DFT results

## orthorhombic La-Ni-Ag compound LaNi3Ag2 in #65
r2SCAN meta-GGA results
EPC constant λ: 0.206
electronic MFP λe (T = 300 K): 8.403 nm

## tetragonal lanthanum palladium arsenide (LaPdAs) in #109
SevenNet-l3i5 (machine-learned potential) results
formation energy from the elements: -1.3 eV atom⁻¹

## CaLaPTe in R3m
DFT (PBEsol) results
conduction-band effective mass: 0.36 m_e

## orthorhombic Cd2SSe2TeZn2 in #38
DFT (PBEsol) results
aggregate shear-wave velocity VS: 1.935 km s⁻¹
Debye temperature (elastic): 219.3 K

## trigonal PtSSe3Ti in #156
rVV10 results
single-crystal elastic constant C33: 39.14 GPa
single-crystal elastic constant C44: 17.48 GPa
Poisson's ratio (Voigt–Reuss–Hill average): 0.254

## cubic Li-Rh-In compound Li2RhIn in #216
PET-OMAD-S (machine-learned potential) results
volume: 15 A^3/atom

## Rb2SBr6 in Fm-3m
PET-OMat-S (machine-learned potential) results
volume: 34 A^3/atom

## cubic Sc-Al-In compound Sc2AlIn in #225, on the lattice of Sc2ZnIn
DFT (PBEsol) results
calculated electronic band gap: 0.0 eV

## trigonal magnesium zinc selenide (MgZn2Se3) in #156
PET-OMat-S (machine-learned potential) results
polycrystalline shear modulus in the Voigt-Reuss-Hill approximation: 22.46 GPa
E_Hill: 58.80 GPa
single-crystal elastic constant C11: 86.95 GPa
single-crystal elastic constant C12: 35.58 GPa
single-crystal elastic constant C13: 30.40 GPa
single-crystal elastic constant C33: 94.55 GPa

## monoclinic Cl2PtTe in #11
rev-vdW-DF2 results
remark: doubtful: it relaxed to a cell whose proportions differ from the given one's by over 8%
conduction-band effective mass: 0.45 m_e

## trigonal FRuS in #156
optB86b-vdW results
formation energy from the elements: -0.9 eV atom⁻¹

## rhombohedral BrSbSe in #160
r2SCAN+D3(BJ) results
remark: without LO-TO splitting
highest optical phonon frequency at Γ: 216 cm⁻¹

## tetragonal cesium lithium zinc telluride (CsLiZnTe2) in #119
DFT (PBEsol) results
conduction-band effective mass: 0.18 m_e

## hexagonal titanium palladium germanide (TiPdGe) in #189
AM05 results
volume: 15 A^3/atom
measured: volume 15.52 Å³/atom (293 K, diffraction)

## CrIr3 in Pm-3m, +1% uniaxial strain along [111]
r2SCAN meta-GGA results
N(E) within ~0.2 eV of EF: 0.668 states/eV per atom
average Fermi velocity: 5.922 10⁵ m/s
spin polarization P close to the Fermi level: 41.08 %
maximum local spin moment: 2.435 μB
energy relative to the unstrained structure: 2.664 meV atom⁻¹
tension-positive uniaxial stress: 6.105 GPa

## tetragonal zirconium ruthenium silicide (Zr2RuSi2) in #127
HSE06 hybrid DFT results
calculated electronic band gap: 0.0 eV